Computed values

formula	space group	case	functional	remark	result	experimental value
Co3NiSiGe	Pm, monoclinic	+1.5% (010) biaxial strain	GGA-PBE	-	cell parameter a 5.073 Å; cell parameter along the b axis 3.704 Å; c 7.289 Å; mass per unit volume 8.153 g/cm³; mean nearest-neighbour (NN) spacing 2.347 Å; distance from silicon to the closest atom in its first coordination shell 2.306 Å	-
H2CdO2	P-3m1	-1.5% uniaxial strain along [0001], other dimensions held	r2SCAN+D3(BJ)-ATM	without LO-TO splitting	highest optical phonon frequency at Γ 3779 cm⁻¹	unstrained H2CdO2 (P-3m1): highest zone-centre phonon 3607 cm⁻¹ (powder, infrared absorption)
Hf6CN3	Pm	+1.5% biaxial strain in the (100) plane	PET-OMAD-S (machine-learned potential)	-	average volume per atom 14.1 Å³ per atom	-
Cu3CS	Amm2, orthorhombic	-	GGA-PBE	-	average volume per atom 12.4 Å³ per atom	-
berlinite AlPO4	-	+1.2% [1-100]/[11-20] shear strain	GGA-PBE	-	elastic strain energy 0.192 meV per atom; τ 0.369 GPa	-
NbSnS2	P6_3/mmc, hexagonal	-	LDA	doubtful	density of electronic states g(E) within roughly 0.2 eV on either side of the Fermi level 0.362 states/eV per atom	-
Co6Pd	C2/m, monoclinic	+2.4% (001) biaxial strain	GGA-PBEsol	-	magnetization M 1.48 Bohr magnetons per atom	-
Nb3Ag	Pm-3m, cubic	-	r²SCAN	-	density of electronic states g(E) within roughly 0.2 eV on either side of the Fermi level 1.277 states/eV per atom; mean Fermi speed 3.806 10⁵ m/s	-
Ti3SiO8	Cmmm, orthorhombic	-	GGA-PBE	-	average volume per atom 10.0 Å³ per atom	-
ordered Hf0.5Zr0.5C	P4/mmm, tetragonal	at the lattice parameters of HfTiC2	LDA	-	calculated bandgap energy 0.00 eV	-
γ-WO3	-	-	LAK	-	calculated bandgap energy 1.72 eV	band gap 2.8 eV (approximate)
γ-GaSe	R3m, rhombohedral	+0.8% (0001) biaxial strain	HSE06@PBE	doubtful: the step to a band edge, which was taken from another method's bands, may not hold here	calculated bandgap energy 1.12 eV	unstrained GaSe (R3m): band gap 2.1 eV (Photoluminescence)